First-principles data

TiMo$_{2}$Si$_{2}$C$_{5}$ (R3m), neutral Va$_\text{Ti}$, 40-atom cell, from the pure elements; DFT (PBEsol); ΔE$_{f}$: 5.22 eV
Pd$_{2}$CuSn$_{4}$(10$\bar{1}$1) surface (R$\bar{3}$m), 11.0 Å film; PET-OMat-S (machine-learned potential); surface energy σ: 0.58 J m⁻²
dihafnium nitride (Pnnm), neutral H$_\text{i}$, 24-atom cell, N-rich; r2SCAN meta-GGA; ΔE$_{f}$: -0.54 eV
CaPt$_{3}$PdB (P6/mmm), neutral Pt$_\text{Pd}$, 36-atom cell, from the pure elements; optB88-vdW (remark: doubtful: it includes the strain energy of another functional's geometry); ΔE$_{f}$: -0.05 eV
Pt$_{7}$Ag$_{5}$(001) surface (C2/m), 20.6 Å film; HSE06 hybrid DFT; electronic DOS in a window of about ±0.2 eV centered on the Fermi energy: 0.435 states/eV per atom
Hf6InAl (P4/mmm), neutral Hf vacancy (next to 8 Hf and 4 In), 32-atom cell; HSEsol; electronic DOS in a window of about ±0.4 eV centered on the Fermi energy: 0.725 states/eV per atom
Cd$_{3}$S$_{2}$Se (R3), Sb$_\text{Se}$ (site 2 of 2), 1 in 4; vdW-DF2 (remark: doubtful: the moment doesn't fit the electron count, so bands are partly filled on this k-mesh); net magnetic moment of the simulation cell (spin only): 0.751 μ_B; maximum site-projected spin moment: 0.159 μ_B
tritin tetraoxide (Pbam); DFT (PBEsol); m$_{h}$* (harmonic average over directions): 0.627 m0; median optical excitation energy: 5.023 eV
Mg$_{3}$Sc$_{2}$Au$_{2}$Zn (P$\bar{4}$m2), Hg$_\text{Zn}$, 1 in 4; MS-B86bl; electronic DOS in a window of about ±0.4 eV centered on the Fermi energy: 0.478 states/eV per atom
RhAg$_{3}$Zn$_{4}$(110) surface (P4/mmm), 8.6 Å film; PET-MAD-S 1.6 (machine-learned potential); surface energy σ: 1.18 J m⁻²
NpAl2 (Fd-3m); PBEsol+SOC; electronic DOS in a window of about ±0.4 eV centered on the Fermi energy: 1.790 states/eV per atom; maximum site-projected spin moment: 3.367 μ_B; maximum absolute local orbital moment: 2.692 μ_B; vs experiment: ordered moment 1.6 μB (MgCu2 type, for Np)
Ti2PtNi2, (100) film, about 10 Å thick (on the ordered crystal's own axes), with Pd for the outermost Ni; DFT (PBEsol); electronic DOS in a window of about ±0.2 eV centered on the Fermi energy: 0.685 states/eV per atom
β-silver gallate(010) surface, 14.2 Å film; r2SCAN meta-GGA; theoretical smallest valence-to-conduction band gap at the same k-point: 0.798 eV; vs experiment: bulk AgGaO2 (β, cristobalite structure, Pna21): band gap 2.18 eV
Ti$_{2}$Pd$_{2}$InGa (P$\bar{6}$m2), Zr$_\text{Ti}$, 1 in 12; HSE06 hybrid DFT (remark: doubtful: it includes the strain energy of another functional's geometry); energy of substitution: -0.34 eV
Ti5TaN6 (C2/m), (010) surface, 9.0 Å film; vdW-DF-cx; WF: 2.81 eV
MgAl2Se4 (I-42m), Sb substituting for Se, 1 in 20; MS1 (remark: doubtful: it includes the strain energy of another functional's geometry); energy of substitution: 2.59 eV
α′-aluminum trihydride, Zn$_\text{Al}$ (site 1 of 2), 1 in 18; B3PW91; theoretical widest gap in the density of states around E$_{F}$: 2.906 eV; net magnetic moment of the simulation cell (spin only): 0.995 μ_B; maximum site-projected spin moment: 0.081 μ_B; vs experiment: undoped AlH3 (R-3c): optical gap 3.72 eV (powder, UV-vis diffuse reflectance absorption edge)
Rb$_{2}$HgO$_{2}$(110) surface (I4/mmm), 11.6 Å film; HSE06 hybrid DFT; IP: 4.66 eV
MgZn2HgSTe3 (Amm2); HSE06 hybrid DFT; m$_{h}$* (harmonic average over directions): 0.244 m0; mixing enthalpy with respect to Amm2 MgZn$_{3}$STe$_{3}$ and Amm2 MgHg$_{3}$STe$_{3}$: -11.86 meV per atom
SrMgAu(001) surface (Pnma), 8.9 Å film; r2SCAN meta-GGA; theoretical VBM–CBM gap: 0.00 eV
Al2SeSCl2 (Pm); DD-RSH-CAM; theoretical VBM–CBM gap: 5.75 eV
LaZrSi (P4/nmm); r2SCAN meta-GGA; lattice parameter along the a axis: 4.328 Å; c-axis length: 8.044 Å; ρ$_{calc}$: 5.691 g/cc; average nearest-neighbour interatomic distance: 2.971 Å; shortest interatomic distance: 2.845 Å
Ag$_{4}$SSe (P4mm), Co$_\text{Ag}$, 1 in 16; r2SCAN meta-GGA; net magnetic moment of the simulation cell (spin only): 2 μ_B; maximum site-projected spin moment: 1.881 μ_B
A15 Nb$_{3}$Te, I$_\text{Te}$, 1 in 8; optB88-vdW; electronic DOS in a window of about ±0.4 eV centered on the Fermi energy: 0.571 states/eV per atom
BaCaTe$_{4}$ (P4/nbm); PET-MAD-S 1.6 (machine-learned potential); lowest q = 0 optical phonon frequency ν$_{opt}$ (minus sign if imaginary): 37.30 cm⁻¹
LiSbF6 (R-3), Hg substituting for Li, 1 in 4; r2SCAN meta-GGA; net magnetic moment of the simulation cell (spin only): 1 μ_B; maximum site-projected spin moment: 0.379 μ_B
BeCdGe$_{2}$As$_{4}$ (I$\bar{4}$), In$_\text{Cd}$, 1 in 5; PBEsol+D3(BJ) (remark: doubtful: it includes the strain energy of another functional's geometry); energy of substitution: 0.22 eV
CdZn$_{4}$S$_{5}$(100) surface (Imm2), 3.8 Å film; HSEsol; IP: 6.82 eV
Cs$_{2}$TeCl$_{4}$Br$_{2}$(100) surface (I4/mmm), 11.3 Å film; HSE06 hybrid DFT; theoretical VBM–CBM gap: 3.24 eV
NbMo8 (I4/mmm), (110) surface, 6.7 Å film; HSE06 hybrid DFT; electronic DOS in a window of about ±0.2 eV centered on the Fermi energy: 0.745 states/eV per atom
Ba$_{2}$NiP (R3m), neutral Va$_\text{Ba}$ (site 2 of 2), 28-atom cell; BEEF-vdW; electronic DOS in a window of about ±0.4 eV centered on the Fermi energy: 0.654 states/eV per atom
FeCo7 (P-6m2), (11-20) surface, 4.9 Å film; HISS; WF: 4.26 eV